Calculated properties

CaCu5-type NdPt5 (+2% uniaxial deformation along [0001], cell otherwise fixed) was studied in revPBE, where its magnetization M equals 0.5 Bohr magnetons per atom. Within DFT (PBE), FeCo2Ni [P4/mmm, No. 123] is found to have a magnetization M of 1.6 Bohr magnetons per atom. MoCr3O8 [P2/m] (-2.4% uniaxial strain along [001]) was studied in PBE+U, where its magnetization M equals 0.6 Bohr magnetons per atom. Within DFT (r2SCAN), GaCrO3 [R3c, No. 161] is found to have a magnetization M of 0.6 Bohr magnetons per atom. PbNdZnTaO6 [F-43m] was studied in DFT (PBE), where its magnetization M equals 0.3 Bohr magnetons per atom. Within hybrid DFT (HSE06), CsFeBr4 [P4/mmm] is found to have a magnetization M of 0.0 Bohr magnetons per atom. Within DFT (PBEsol), AuMn2TiO4 [Pmmm, No. 47] is found to have a magnetization M of 1.2 Bohr magnetons per atom. Within rev-vdW-DF2, Ti2Rh5Cu2Al5 [P4mm, No. 99] is found to have a magnetization M of 0.0 Bohr magnetons per atom. Within DFT (PBEsol), MnFe6Co [P4/mmm, No. 123] ((001) biaxial strain, ε∥ = -1.5%, ε⊥ = 0) is found to have a magnetization M of 2.0 Bohr magnetons per atom. Within DFT-LDA, MnP-type chromium arsenide is found to have a magnetization M of 0.0 Bohr magnetons per atom. As measured, CrAs (zincblende, F-43m) has a saturation moment per atom of 1.5 μB (film, 300 K, epitaxial on GaAs(001), field in plane, SQUID magnetometry). Pb2FeBiO6 [Fm-3m, No. 225] (at a pressure of 5 GPa) was studied in PW91 (remark: not the ground state), where its magnetization M equals 0.3 Bohr magnetons per atom. FeNiN [P4/mmm] (+1.5% biaxial strain in the (001) plane, other dimensions held) was studied in DFT (PBEsol), where its magnetization M equals 0.8 Bohr magnetons per atom. Within DFT-LDA, a sheet of HfVS4 (+1.6% uniaxial strain in its plane, at right angles to a shortest lattice vector, other dimensions held) is found to have a magnetization M of 0.2 Bohr magnetons per atom. Within DFT (PBEsol), a sheet of CrCl3 (+2% biaxial strain in its plane) is found to have a magnetization M of 0.8 Bohr magnetons per atom. Within DFT (PBEsol), La2BiFeO6 [R-3, No. 148] (remark: doubtful) is found to have a magnetization M of 0.5 Bohr magnetons per atom. bcc Fe [Im-3m] was studied in AM05, where its magnetization M equals 2.2 Bohr magnetons per atom. When it is measured, the saturation moment per atom is 2.22 μB (bulk). Fe2PtNi9 [P4/mmm] (+4.5% biaxial strain in the (100) plane) was studied in revTPSS, where its magnetization M equals 1.0 Bohr magnetons per atom. Within SCAN, ordered CoGe0.5Si0.5 [P4/mmm, No. 123] is found to have a magnetization M of 0.4 Bohr magnetons per atom. FeTaF6 [P42/mcm, No. 132] was studied in PBE+U, where its magnetization M equals 0.4 Bohr magnetons per atom. La2FeAlO6 [P4/mmm, No. 123] was studied in DFT (PBEsol), where its magnetization M equals 0.2 Bohr magnetons per atom. CsVBr3 [P63/mmc, No. 194] (+3% equibiaxial strain in (10-10)) was studied in RPBE (remark: not the ground state), where its magnetization M equals 0.6 Bohr magnetons per atom. 1T-iron(II) chloride was studied in rev-vdW-DF2, where its magnetization M equals 1.3 Bohr magnetons per atom. Experiment gives FeCl2 (R-3m) a saturation moment per atom of 1.467 μB (single crystal, in a saturating field, 4.2 K, saturation magnetisation above the metamagnetic transition). Within PBE+rVV10L, MoVS2Se2 [P-6m2] (+0.75% biaxial strain in the (0001) plane) is found to have a magnetization M of 0.1 Bohr magnetons per atom. Cr4TiCN4 [P3m1] was studied in DFT (r2SCAN), where its magnetization M equals 0.3 Bohr magnetons per atom. Gd2FeNi3 [P63/mmc, No. 194] was studied in PBE+U, where its magnetization M equals 1.9 Bohr magnetons per atom. Within AM05, barium monoferrite (BaFe2S4) (+0.8% equibiaxial strain in (001)) is found to have a magnetization M of 0.0 Bohr magnetons per atom. Within DFT (PBE), FeAg [Cmmm, No. 65] is found to have a magnetization M of 1.4 Bohr magnetons per atom. Within DFT (PBEsol), CuAlCr4S8 [F-43m] (+1% biaxial strain in the (111) plane) is found to have a magnetization M of 0.9 Bohr magnetons per atom. Within PW91, Cu2MnGaSe4 [I-4, No. 82] is found to have a magnetization M of 0.5 Bohr magnetons per atom. Eu2CrMnSb4 [Imm2, No. 44] was studied in DFT (PBEsol) (remark: doubtful), where its magnetization M equals 0.1 Bohr magnetons per atom. Within DFT (PBE), NdNi2Ge2 [I4/mmm, No. 139] is found to have a magnetization M of 0.7 Bohr magnetons per atom. KLaCrO3 [Imm2] (on the lattice of KYCrO3) was studied in hybrid DFT (HSE06), where its magnetization M equals 0.7 Bohr magnetons per atom.